formula, space group, theory, theoretical energy gap [eV], experiment
CuCs₃F₇, #127, r2SCAN meta-GGA, 0.0, -
LiPuAs2, Pm, r2SCAN meta-GGA, 0.0, -
BaSbTe₃, #19, HSE06 hybrid DFT, 0.7, -
Fe₅ZrSi₃, #123, r2SCAN meta-GGA, 0.0, -
ZnCu₃K₂F₁₂, #166, HSE06 hybrid DFT, 0.0, -
MnH₁₀C₈O₁₂, #2, HSE06 hybrid DFT, 3.9, -
orthorhombic PdS₂, -, HSE06 hybrid DFT, 0.9, band gap 0.7 eV
α-Si₃N₄, -, HSE06 hybrid DFT, 6.1, "optical gap 5.6 eV (powder, diffuse reflectance edge)"
C₄H₈O₈V, #41, HSE06 hybrid DFT, 4.4, -
In₂CeTlCl₆, #146, HSE06 hybrid DFT, 4.2, -
ThScCBi, #129, HSE06 hybrid DFT, 0.0, -
Cu₄YSrBaO₈, #38, r2SCAN meta-GGA, 0.0, -
VZn₂O₄, #74, HSE06 hybrid DFT, 2.9, -
HfBaH₆, #13, HSE06 hybrid DFT, 3.6, -
Bi2Se2Cl7, P4/n, HSE06 hybrid DFT, 2.2, -
LiGeSe, #166, HSE06 hybrid DFT, 0.0, -
WMnLaRbO₆, #4, HSE06 hybrid DFT, 3.2, -
YTiO3, Cc, HSE06 hybrid DFT, 1.6, "YTiO3 (phase not stated): band gap 1.0 eV (Mott insulating phase, approximate)"
MnCaSrS₃, #62, r2SCAN meta-GGA, 2.0, -
K2PaWO6, Fm-3m, r2SCAN meta-GGA, 0.0, -
Hf3TiC2Sb2, P3m1, r2SCAN meta-GGA, 0.0, -
Al₂TeSe₄, #87, GW (G0W0 from r²SCAN), 2.5, -
Ba₄P₂Se, #141, HSE06 hybrid DFT, 1.4, -
CaBaSi, #62, HSE06 hybrid DFT, 0.7, -
Ca2Cu17, R-3m, r2SCAN meta-GGA, 0.0, -
InHg₂TlCl₄, #1, r²SCAN+rVV10, 1.5, -
C₁₅H₁₃N₅O, #2, HSE06 hybrid DFT, 4.8, -
FeMn₃B₄, #6, r2SCAN meta-GGA, 0.0, -
Co₄AgSe₈, #216, r2SCAN meta-GGA, 0.0, -
Ca₃B₂N₄, #64, HSE06 hybrid DFT, 3.6, -
Al₁₁ZnLaO₁₉, #186, HSE06 hybrid DFT, 6.8, -
ZnBaO₂, #166, HSE06 hybrid DFT, 3.9, -